Calculated properties

Formula  Symmetry  System  Functional  Remark  Result  lab value
Pb2ZrTiO6  Pmm2  neutral Zr-on-Pb antisite, 30-atom cell, from the pure elements  DFT-PBE  -  formation enthalpy -2.01 eV  -
ordered LiGa0.5Al0.5O2(010) surface  C2/m  4.3 Å film  revPBE+D3(BJ)  -  electron affinity χ 3.27 eV  -
Ge2SiC  P3m1  (11-20) surface, 5.3 Å film  DFT-PBEsol  -  work function Φ 5.00 eV  -
Al2GaNP2(11-20) surface  P3m1  3.6 Å film  PBE+D4  -  electron affinity χ 3.79 eV  -
Sc2InAlN4  Cm  neutral Sc vacancy (site 2 of 2), 32-atom cell  DFT-PBE  doubtful: the moment doesn't fit the electron count, so bands are partly filled on this k-mesh  theoretical widest DOS gap near the Fermi level E_F 1.691 eV; theoretical occupied-unoccupied gap 0.000 eV  -
CrPS4  C2/m  freestanding sheet, 2 layers  rev-vdW-DF2  -  electron affinity χ 5.25 eV  -
ordered Cs0.5K0.5Br  -  thin film exposing the (11-20) face, about 7 Å thick, with Tl for the outermost Cs  DFT-PBEsol  -  electron affinity χ 2.32 eV  -
W2S3O3  Fmmm  -  DFT-PBEsol  doubtful: the cell and its end members may not have kept one structure  energy relative to the composition-weighted average of WO3 and WS3 in their Pm-3m forms 67.03 meV atom⁻¹  -
CoNiSi2  P21  (001) surface, 8.8 Å film  DFT-PBEsol  -  work function Φ 4.76 eV  -
Zn5S4Se  Imm2  (100) surface, 5.7 Å film  DFT (r2SCAN)  -  E_vac − E_VBM 6.18 eV  -
Ga5AlP6  P3m1  neutral Ga-on-P antisite (site 2 of 6), 36-atom cell  PBE+D3(BJ)  doubtful  net spin magnetization integrated over the cell 0.115 μB; largest local spin magnetic moment μ_spin 0.025 μB  -
Ti3HfCN3  P4/mmm  -  DFT-PBE  -  a 4.349 Å; lattice parameter c 4.389 Å  -
InGaP2  Amm2  -  DFT (LDA)  -  effective mass of electrons 0.07 m_0  InGaP2 (alloy, F-43m): electron mass = 0.092 m_e (film, optically detected cyclotron resonance)
Pt2Ni  P-3m1  -  DFT-PBE  -  magnetic moment per atom 0.48 μB per atom  -
WGe2(100) surface  I4/mmm  8.3 Å film  DFT (r2SCAN)  -  N(E) within ~0.2 eV of E_F 0.487 states/eV per atom  -
BN  P-6m2  freestanding sheet, 4 layers  DFT (LDA)  -  energy of cleavage 0.19 J m⁻²  -